{"compound": "YLuNi2Sb2", "space_group": "P-4m2", "method": "r2SCAN+rVV10", "YNiSb–LuNiSb mixing energy (F-43m endmembers as reference) [meV/atom]": 3.510}
{"compound": "Mg2Al2S2Se3", "space_group": "P-3m1", "method": "GLLB-SC", "calculated direct band gap [eV]": 3.252}
{"compound": "PdCu", "space_group": "C2/m", "system": "using the PdAu cell parameters", "method": "DFT-PBEsol", "calculated VBM–CBM gap [eV]": 0.00, "experiment": "unstrained PdCu (Pm-3m): band gap = 0 eV (metallic, no gap)"}
{"compound": "Ag2CdGeSe3S", "space_group": "Cm", "method": "PET-MAD-S 1.6+D3(BJ) (machine-learned potential)", "formation energy per atom [eV/atom]": -0.38}
{"compound": "barium zincate", "space_group": "Cmcm", "system": "(001) plane strained biaxially by -1.5%", "method": "DFT (LDA)", "calculated VBM–CBM gap [eV]": 2.60}
{"compound": "Cd2AlNO2", "space_group": "Cmc2_1", "method": "DFT (LDA)", "calculated VBM–CBM gap [eV]": 0.87}
{"compound": "HfTiInN", "space_group": "P-3m1", "method": "PBEsol+DMFT", "largest paramagnetic-state d-shell local moment at long times [μ_B]": 0.130, "highest instantaneous on-site magnetic moment of the d electrons [μ_B]": 1.567, "quasiparticle mass renormalization": 1.151}
{"compound": "LuTi2Al3Ga", "space_group": "Fmm2", "method": "OFR2", "volume [Å³/atom]": 17.4}
{"compound": "Al2Sn2Se3S", "space_group": "Fmm2", "method": "DFT (LDA)", "minimum optical phonon frequency ω_min at the Γ point (imaginary modes negative) [cm^-1]": 54.85}
{"compound": "perovskite potassium zinc fluoride", "space_group": "Pm-3m", "method": "PET-MAD-S 1.6 (machine-learned potential)", "volume [Å³/atom]": 13.2, "experiment": "volume = 13.29 Å³/atom (diffraction)"}
{"compound": "Hf2CuNi", "space_group": "Amm2", "system": "using the Hf2PtNi cell parameters", "method": "HSE12s", "calculated VBM–CBM gap [eV]": 0.00}
{"compound": "TiPdPt", "space_group": "P6_3/mmc", "method": "PET-OMAD-S (machine-learned potential)", "minimum optical phonon frequency ω_min at the Γ point (imaginary modes negative) [cm^-1]": 64.35}